When a nanosheet of ordered MoSe1.75S0.25 is calculated with PBEsol, the lattice parameter along the a axis is 6.503 Å, the average nearest-neighbor distance ⟨dNN⟩ is 2.473 Å, the z_max − z_min of the atomic positions is 3.374 Å, the distance from molybdenum to the closest atom in its first coordination shell is 2.390 Å and the longest Mo bond length in the first coordination shell is 2.521 Å.

We ran PBEsol on Al3ScC3 (space group P6_3/mmc, #194) (uniaxial strain ε = -0.5% along [0001]) and found that its lattice parameter along the a axis is 3.347 Å, its lattice constant c is 16.56 Å, its ρ is 3.347 g/cm3, its average nearest-neighbor distance ⟨dNN⟩ is 2.057 Å, its distance from carbon to the closest atom in its first coordination shell is 1.932 Å and its longest C bond length in the first coordination shell is 2.057 Å. Experiment gives unstrained Al3ScC3 (P63/mmc) a = 3.355, c = 16.776 Å.

When ScZrRu3Ni3 (space group P-4m2) is calculated with PBEsol, the lattice parameter along the a axis is 3.842 Å, the lattice constant c is 7.403 Å, the ρ is 9.354 g/cm3, the average nearest-neighbor distance ⟨dNN⟩ is 2.649 Å, the distance from zirconium to the closest atom in its first coordination shell is 2.691 Å and the longest Zr bond length in the first coordination shell is 2.716 Å.

We ran PBEsol on ordered Sn0.5Ge0.5C3 (space group P-42m, #111) (at a pressure of 6 GPa) and found that its lattice parameter along the a axis is 4.068 Å, its lattice constant c is 4.405 Å, its ρ is 6.001 g/cm3, its average nearest-neighbor distance ⟨dNN⟩ is 1.742 Å and its mean bond length between the C site and its 4 nearest neighbours is 1.770 Å.

When rock-salt SnS is calculated with PBEsol, the lattice parameter along the a axis is 5.739 Å, the ρ is 5.299 g/cm3 and the average nearest-neighbor distance ⟨dNN⟩ is 2.869 Å. Measurements on it find a = 5.8 Å (diffraction). Measurements on SnS (Pnma) find a density of 5.08 g/cm³ (288 to 298 K).

When NiCoMn2Ge2 (space group P-6m2, #187) is calculated with PBEsol, the lattice parameter along the a axis is 4.026 Å, the lattice constant c is 5.094 Å, the ρ is 8.657 g/cm3, the average nearest-neighbor distance ⟨dNN⟩ is 2.393 Å, the distance from manganese to the closest atom in its first coordination shell is 2.532 Å and the longest Mn bond length in the first coordination shell is 2.654 Å.

When CoMnP (space group Pnma, #62) (biaxially strained by -0.75% in the (001) plane) is calculated with PBE, the lattice parameter along the a axis is 5.835 Å, the unit-cell edge length b is 3.422 Å, the lattice constant c is 6.706 Å, the ρ is 7.185 g/cm3, the average nearest-neighbor distance ⟨dNN⟩ is 2.259 Å and the distance from phosphorus to the closest atom in its first coordination shell is 2.185 Å. As measured, CoMnP (Pnma) has a = 5.947, b = 3.504, c = 6.726 Å (diffraction, on the paper's own axes).

We ran PBE on HfSiO4 (space group Cmmm) and found that its lattice parameter along the a axis is 6.371 Å, its unit-cell edge length b is 6.563 Å, its lattice constant c is 2.971 Å, its ρ is 7.232 g/cm3, its average nearest-neighbor distance ⟨dNN⟩ is 1.862 Å and its distance from hafnium to the closest atom in its first coordination shell is 2.045 Å. Experiment gives HfSiO4 (hafnon (zircon type), I41/amd) a density of 6.97 g/cm³.

We ran PBE on Hg2Mn6CN (space group P4/mmm, #123) and found that its lattice parameter along the a axis is 4.028 Å, its lattice constant c is 8.093 Å, its ρ is 9.570 g/cm3 and its average nearest-neighbor distance ⟨dNN⟩ is 2.180 Å.

We ran PBE+U on Gd2Mg2Sr3Sb6 (space group Pbam, #55) and found that its lattice parameter along the a axis is 12.34 Å, its unit-cell edge length b is 14.91 Å and its lattice constant c is 4.566 Å.

When ordered Mg0.75Hg0.25O (space group Cmmm, #65) is calculated with PBE, the lattice parameter along the a axis is 6.365 Å, the unit-cell edge length b is 8.903 Å, the lattice constant c is 3.138 Å, the ρ is 6.304 g/cm3, the average nearest-neighbor distance ⟨dNN⟩ is 2.163 Å and the distance from oxygen to the closest atom in its first coordination shell is 2.091 Å.

We ran LDA on 4H-SiC and found that its lattice parameter along the a axis is 3.066 Å, its lattice constant c is 10.04 Å, its ρ is 3.259 g/cm3, its average nearest-neighbor distance ⟨dNN⟩ is 1.877 Å, its distance from carbon to the closest atom in its first coordination shell is 1.876 Å and its longest C bond length in the first coordination shell is 1.887 Å. Measurements on SiC (P63mc) find a = 3.073, c = 10.05 Å (4H) and a density of 3.2 g/cm³ (4H).

We ran PBE on ScTaO4 (space group P21/c) and found that its lattice parameter along the a axis is 7.451 Å, its unit-cell edge length b is 5.194 Å, its lattice constant c is 7.570 Å, its ρ is 6.682 g/cm3, its average nearest-neighbor distance ⟨dNN⟩ is 1.968 Å and its cell angle beta (conventional cell) is 100.4 deg.

We ran PBE+U on MnLiGeO4 (space group P2_1/m, #11) and found that its lattice parameter along the a axis is 5.030 Å, its unit-cell edge length b is 6.352 Å, its lattice constant c is 5.081 Å and its cell angle beta (conventional cell) is 111.8 deg.

When ZrGa3 (space group I4/mmm) is calculated with PBE, the lattice parameter along the a axis is 3.917 Å, the lattice constant c is 9.182 Å, the ρ is 7.080 g/cm3 and the average nearest-neighbor distance ⟨dNN⟩ is 2.770 Å. Measurements on it find a = 3.971, c = 8.729 Å (diffraction).

We ran PBEsol on ordered SrHf0.5Ti0.5O3 (space group Amm2, #38) (uniaxial strain ε = -1.5% along [010]) and found that its lattice parameter along the a axis is 7.945 Å, its unit-cell edge length b is 5.610 Å, its lattice constant c is 5.765 Å, its ρ is 6.432 g/cm3, its average nearest-neighbor distance ⟨dNN⟩ is 2.072 Å and its distance from strontium to the closest atom in its first coordination shell is 2.661 Å.

When MgCd2ZnTe4 (space group Pm) (at 3 GPa) is calculated with PBEsol, the lattice parameter along the a axis is 7.629 Å, the unit-cell edge length b is 4.410 Å, the lattice constant c is 7.678 Å, the ρ is 5.629 g/cm3 and the average nearest-neighbor distance ⟨dNN⟩ is 2.662 Å.

When Cd2Cu5GdLi4 (space group P4/mbm, #127) is calculated with PBE+U, the lattice parameter along the a axis is 8.673 Å and the lattice constant c is 5.119 Å.

We ran PBEsol on VGe3 (space group Pm-3n, #223) (uniaxial strain ε = +2.4% along [111]) and found that its lattice parameter along the a axis is 5.010 Å, its ρ is 7.107 g/cm3, its average nearest-neighbor distance ⟨dNN⟩ is 2.570 Å, its distance from germanium to the closest atom in its first coordination shell is 2.505 Å, its longest Ge bond length in the first coordination shell is 3.124 Å and its mean lateral strain ε_lat is -1.309 %.

When Mo2Mn2O7 (space group Fdd2, #43) is calculated with PBE+U, the lattice parameter along the a axis is 7.901 Å, the unit-cell edge length b is 21.33 Å and the lattice constant c is 7.357 Å.

We ran PBE on NiPtFe2 (space group P2/m, #10) (uniaxial strain ε = +1.5% along [010]) and found that its lattice parameter along the a axis is 4.440 Å, its unit-cell edge length b is 2.703 Å, its lattice constant c is 4.498 Å, its ρ is 11.81 g/cm3, its average nearest-neighbor distance ⟨dNN⟩ is 2.599 Å and its distance from nickel to the closest atom in its first coordination shell is 2.599 Å.

When TiNbMo2 (space group Imm2) (+1.6% uniaxial strain along [100]) is calculated with r²SCAN, the lattice parameter along the a axis is 3.239 Å, the unit-cell edge length b is 4.415 Å, the lattice constant c is 9.185 Å, the ρ is 8.411 g/cm3, the average nearest-neighbor distance ⟨dNN⟩ is 2.715 Å and the distance from titanium to the closest atom in its first coordination shell is 2.740 Å.

When ZrSrSe3 (space group P6_3/mmc, #194) (at a pressure of 0.5 GPa) is calculated with r²SCAN, the lattice parameter along the a axis is 7.066 Å, the lattice constant c is 6.381 Å, the ρ is 5.004 g/cm3, the average nearest-neighbor distance ⟨dNN⟩ is 2.844 Å, the distance from zirconium to the closest atom in its first coordination shell is 2.671 Å and the longest Zr bond length in the first coordination shell is 2.671 Å.

We ran PBEsol on AlTaTi2C2 (space group P6_3/mmc, #194) (biaxially strained by -3.6% in the (0001) plane) and found that its lattice parameter along the a axis is 2.978 Å, its lattice constant c is 18.97 Å, its ρ is 7.471 g/cm3, its average nearest-neighbor distance ⟨dNN⟩ is 2.203 Å, its distance from carbon to the closest atom in its first coordination shell is 2.045 Å and its longest C bond length in the first coordination shell is 2.199 Å.

When NiTa3Si4 (space group Pm, #6) (biaxially strained by -3% in the (001) plane) is calculated with PBEsol, the lattice parameter along the a axis is 4.748 Å, the unit-cell edge length b is 3.631 Å, the lattice constant c is 6.764 Å, the ρ is 10.35 g/cm3, the average nearest-neighbor distance ⟨dNN⟩ is 2.362 Å and the distance from nickel to the closest atom in its first coordination shell is 2.172 Å.

When ordered Hf0.75Zr0.25O2 (space group P1, #1) is calculated with PBE, the lattice parameter along the a axis is 5.076 Å, the unit-cell edge length b is 5.108 Å, the lattice constant c is 5.301 Å, the ρ is 9.117 g/cm3 and the average nearest-neighbor distance ⟨dNN⟩ is 2.074 Å.

When ordered Ba0.5Sr0.5ZrO3 (space group Amm2, #38) (biaxially strained by -1% in the (001) plane) is calculated with PBEsol, the lattice parameter along the a axis is 8.234 Å, the unit-cell edge length b is 5.825 Å, the lattice constant c is 5.945 Å, the ρ is 5.864 g/cm3, the average nearest-neighbor distance ⟨dNN⟩ is 2.199 Å and the distance from zirconium to the closest atom in its first coordination shell is 2.039 Å.

When VTiO4 (space group Pc, #7) (biaxially strained by +2.25% in the (001) plane) is calculated with PBE, the lattice parameter along the a axis is 5.617 Å, the unit-cell edge length b is 4.714 Å, the lattice constant c is 5.410 Å, the ρ is 4.187 g/cm3, the average nearest-neighbor distance ⟨dNN⟩ is 1.847 Å and the distance from vanadium to the closest atom in its first coordination shell is 1.834 Å.

We ran r²SCAN on GaAlNAs (space group Pmm2) (+0.75% uniaxial strain along [100]) and found that its lattice parameter along the a axis is 3.565 Å, its unit-cell edge length b is 3.618 Å, its lattice constant c is 4.988 Å, its ρ is 4.791 g/cm3, its average nearest-neighbor distance ⟨dNN⟩ is 2.101 Å and its distance from arsenic to the closest atom in its first coordination shell is 2.350 Å.

When AlCo8Mn4Si3 (space group R-3m, #166) is calculated with PBE, the lattice parameter along the a axis is 3.990 Å and the lattice constant c is 39.09 Å.

We ran PBE on TiVGe4 (space group F222) (+0.8% uniaxial strain along [100]) and found that its lattice parameter along the a axis is 5.024 Å, its unit-cell edge length b is 8.551 Å, its lattice constant c is 8.702 Å, its ρ is 6.918 g/cm3, its average nearest-neighbor distance ⟨dNN⟩ is 2.607 Å and its distance from titanium to the closest atom in its first coordination shell is 2.604 Å.

When BiNbLi2O6 (space group R-3, #148) (biaxially strained by +2.4% in the (0001) plane) is calculated with PBEsol, the lattice parameter along the a axis is 5.336 Å, the lattice constant c is 13.99 Å, the ρ is 5.949 g/cm3, the average nearest-neighbor distance ⟨dNN⟩ is 2.001 Å, the distance from lithium to the closest atom in its first coordination shell is 1.994 Å and the longest Li bond length in the first coordination shell is 1.994 Å.